Computed values

Compound, Space group, Functional, Result, experiment
strontium silicofluoride, Fm-3m, r²SCAN0, calculated Eg^dir 10.63 eV; ρ_calc 2.81 g cm⁻³; decomposition energy (negative if stable) 36 meV atom⁻¹, -
wurtzite manganese monotelluride, P63mc, r²SCAN+rVV10, calculated Eg^dir 2.07 eV, "MnTe (P63mc): smallest direct gap 2.7 eV (film, UV-Vis absorption)"
thallium hexafluorogermanate, Fm-3m, r²SCAN+rVV10, calculated Eg^dir 5.13 eV, -
BaAlH5, Pna21, HSE06, calculated Eg^dir 3.80 eV, -
antifluorite Na2Se, Fm-3m, HSE06, calculated Eg^dir 3.00 eV, -
Bi2CuBr3, C2/m, HSE06, calculated Eg^dir 1.21 eV, -
spinel ZnSc2S4, -, HSE06, calculated Eg^dir 1.59 eV; ρ_calc 3.25 g cm⁻³, "band gap 2.07 eV (powder, diffuse reflectance)"
Rb3LaI2Br4, R-3m, HSEsol, calculated Eg^dir 4.27 eV; ρ_calc 3.87 g cm⁻³, -